Calculated properties

r²SCAN+rVV10 predicts that monoclinic Al$_2$H$_4$O$_9$Si$_2$ [No. 9] has a G of 26.0 GPa, an E of 67.7 GPa, a Poisson's ratio σ of 0.30, a volumetric mass density of 2.66 g/cm^3, an incompressibility K of 51.4 GPa and an A$_U$ of 10. In experiments on it, the density is 2.63 g/cm³ (nacrite). In experiments on Al2H4O9Si2 (P1), the bulk modulus is 66.39 GPa (powder, synchrotron X-ray diffraction in a diamond anvil cell to 3 GPa). In experiments on Al2H4O9Si2 (kaolinite, P1), the shear modulus is 19.7 GPa, the Young's modulus is 51.97 GPa and the Poisson's ratio is 0.319.